DFT results

According to r²SCAN+D3(BJ)+SOC, CaZnSi2 (R-3m) has a mean atomic volume of 19 Å³/atom.

At the HSE06 level, BaCu2GeSe4 (I222) (biaxial ε_∥ = -0.75%, (001) plane) shows a mean atomic volume of 26 Å³/atom.

According to HSE06, Ni3Bi (Fmmm) (remark: doubtful: it relaxed to a cell whose proportions differ from the given one's by over 8%) has a mean atomic volume of 13 Å³/atom.

At the r²SCAN+D3(BJ) level, TiW3S6Te2 (P3m1) shows a mean atomic volume of 20 Å³/atom.

At the MACE-MPA-0 (machine-learned potential) level, SrGdAu2Ga2 (P-3m1) shows a mean atomic volume of 24 Å³/atom.

At the SG4 level, CaYPt2 (P4/mmm) shows a mean atomic volume of 21 Å³/atom.

At the r²SCAN level, KCuO (I4/mmm) shows a mean atomic volume of 20 Å³/atom. When KCuO (I4/mmm) is measured, the volume is 19.82 Å³/atom (diffraction).

According to LDA, Ca10MgCd (I4/mmm) has a mean atomic volume of 36 Å³/atom.